{"formula": "GeSn3O8", "sg": "Cmmm, No. 65", "xc": "PET-OMAD-S (machine-learned potential)", "atomic volume [A^3/atom]": 11.5}
{"formula": "ZrTiSe4", "sg": "I-4m2, No. 119", "xc": "PW91", "atomic volume [A^3/atom]": 25.3, "experiment": "ZrTiSe4 (P2/m): volume = 23.13 Å³/atom (diffraction)"}
{"formula": "AgInSn", "sg": "P3m1, No. 156", "xc": "SevenNet-l3i5 (machine-learned potential)", "atomic volume [A^3/atom]": 24.5}
{"formula": "WO2", "sg": "P63/mmc, No. 194", "xc": "PET-MAD-S 1.6+D3(BJ) (machine-learned potential)", "atomic volume [A^3/atom]": 11.8, "experiment": "WO2 (P21/c): volume = 11.09 Å³/atom (diffraction)"}
{"formula": "Sn5S3Se7", "sg": "P3m1, No. 156", "case": "+3% isotropic strain within the (0001) plane", "xc": "SevenNet-0+D3(BJ) (machine-learned potential)", "remark": "doubtful: it relaxed to a cell whose proportions differ from the given one's by over 8%", "atomic volume [A^3/atom]": 24.5}
{"formula": "Ba3ZrTi2O9", "sg": "Pmm2, No. 25", "xc": "PBE", "atomic volume [A^3/atom]": 14.0}
{"formula": "Zr3O", "sg": "P6322, No. 182", "case": "-0.5% axial strain in the [11-20] direction", "xc": "PBEsol", "atomic volume [A^3/atom]": 17.4, "experiment": "unstrained Zr3O (R-3c): volume = 17.83 Å³/atom (diffraction)"}
{"formula": "Ga7P6As", "sg": "Imm2, No. 44", "case": "-1% axial strain in the [100] direction", "xc": "GFN1-xTB (tight binding)", "atomic volume [A^3/atom]": 22.6}
{"formula": "V3Co2NiSi3", "sg": "P3m1, No. 156", "xc": "r²SCAN", "atomic volume [A^3/atom]": 13.3}
{"formula": "WMoN2", "sg": "P3m1", "case": "P3m1 order with 12% unlike pairs", "xc": "PBEsol", "atomic volume [A^3/atom]": 9.9}
{"formula": "In2PSb", "sg": "R3m, No. 160", "case": "P = 8 GPa", "xc": "PET-MAD-S 1.6 (machine-learned potential)", "atomic volume [A^3/atom]": 26.7}
{"formula": "alpha-Si3N4", "case": "+1.5% isotropic strain within the (0001) plane", "xc": "PET-OMAD-S (machine-learned potential)", "atomic volume [A^3/atom]": 10.8, "experiment": "unstrained Si3N4 (P31c): volume = 10.49 Å³/atom (diffraction)"}